{"compound": "LaVO₄ (lanthanum orthovanadate)", "space_group": "I4₁/a, no. 88", "lab value": "LaVO4 (monoclinic monazite, P21/c): band gap 3.4 eV (powder, 300 K, diffuse reflectance)", "method": "WC", "calculated band gap [eV]": 3.19}
{"compound": "Be2Zr", "space_group": "Cmmm", "method": "HSE06 hybrid DFT", "calculated band gap [eV]": 0.00}
{"compound": "CaMnIrGe₂", "space_group": "I-4m2, no. 119", "system": "(1 0 0) surface plane, 4.0 Å thick layer", "method": "HSE06 hybrid DFT", "calculated band gap [eV]": 0.00}
{"compound": "ordered MgPbSe₁.₅Te₀.₅", "space_group": "P1, no. 1", "method": "HISS+SOC", "calculated band gap [eV]": 1.15}
{"compound": "YSc₂Sb₃", "space_group": "I4/mmm, no. 139", "system": "(1 0 0) surface plane, 4.2 Å thick layer", "method": "HSE06 hybrid DFT", "calculated band gap [eV]": 1.07}
{"compound": "TaWGe", "space_group": "P-62m", "system": "(10-10) surface, 18.3 Å film", "method": "v2-sregTM", "calculated band gap [eV]": 0.00}
{"compound": "Ca₂AuO₂Br", "space_group": "R-3m, no. 166", "system": "(11-20) surface plane, 7.5 Å thick layer", "method": "HISS+SOC", "calculated band gap [eV]": 3.88}
{"compound": "KHS (potassium bisulfide)", "space_group": "R3m, no. 160", "method": "DFT-LDA", "calculated band gap [eV]": 2.89}